DFT results

| compound | symmetry | theory | average volume per atom [Å³ per atom] | experimental value |
|---|---|---|---|---|
| cubic Sr2AmVO6 | Fm-3m, no. 225 | r²SCAN | 13.8 | - |
| trigonal NaLiReBr6 | P-31c, no. 163 | r2SCAN+rVV10 | 27.0 | - |
| cubic K2PaOsO6 | Fm-3m, no. 225 | r²SCAN | 14.1 | - |
| SrLaAuS3 | P21/m | r2SCAN+rVV10 | 24.9 | - |
| orthorhombic VIr | Cmmm, no. 65 | r²SCAN | 13.7 | VIr (P4/mmm): volume = 14.00 Å³/atom (diffraction) |
| orthorhombic Pd2Pt5Sb | Pbam, no. 55 | r²SCAN | 15.8 | - |
| tetragonal Sr5Ag | P4/mmm, no. 123 | r²SCAN | 46.6 | - |
| orthorhombic MnRh2 | Pnma, no. 62 | r²SCAN | 13.7 | - |
| Ir2Al5 | P63/mmc | r²SCAN | 15.4 | - |
| Tl2AtBr | R-3m | r2SCAN+rVV10 | 39.7 | - |
| tetragonal Cs4TeSe | P4/mmm, no. 123 | r2SCAN+rVV10 | 53.0 | - |
| monoclinic KAgPuS3 | P21/m, no. 11 | r2SCAN+rVV10 | 25.3 | - |
| orthorhombic MgGaAl4 | Cmmm, no. 65 | r²SCAN | 16.9 | - |
| tetragonal Ni12Sn3Sb | P4/mmm, no. 123 | r²SCAN | 12.5 | - |
| orthorhombic CuPO3 | Pbcm, no. 57 | r2SCAN+rVV10 | 12.7 | - |
| cubic Ge3P4 | P-43m, no. 215 | r²SCAN | 20.4 | - |
| orthorhombic Ba2Sr3Zn2 | Cmmm, no. 65 | r²SCAN | 42.8 | - |
| tetragonal Ni2AuIn | P4/mmm, no. 123 | r²SCAN | 14.4 | - |
| orthorhombic Sc3MgRu | Pmma, no. 51 | r²SCAN | 21.4 | - |
| monoclinic C4H4BaO6 | P21/c, no. 14 | r2SCAN+rVV10 | 9.9 | volume = 10.17 Å³/atom (298 K, diffraction) |
| orthorhombic Mg8CuIn2 | Immm, no. 71 | r²SCAN | 21.4 | - |
| orthorhombic La2SnSi2 | Cmmm, no. 65 | r²SCAN | 25.5 | - |
| Sc2TiAuO | P4/mmm | r²SCAN | 15.6 | - |
| orthorhombic Y3Pd4Sn4 | Immm, no. 71 | r²SCAN | 21.8 | - |
| hexagonal PtO2 | P63mc, no. 186 | r2SCAN+rVV10 | 11.6 | - |
| trigonal Ra3Nb2VO9 | P-3m1, no. 164 | r2SCAN+U | 14.3 | - |
| tetragonal V2CrNi | P4/mmm, no. 123 | r²SCAN | 12.5 | - |
| trigonal NaLi2AcAs2 | P-3m1, no. 164 | r²SCAN | 21.8 | - |
| cubic Fr2NaMoBr6 | Fm-3m, no. 225 | r2SCAN+U+rVV10 | 33.2 | - |
| tetragonal HfTa2Nb3 | P4/mmm, no. 123 | r²SCAN | 18.7 | - |
| monoclinic La3Mg7Ga4 | C2/m, no. 12 | r²SCAN | 23.9 | - |
| monoclinic C8H14O6 | P21, no. 4 | r2SCAN+rVV10 | 8.4 | - |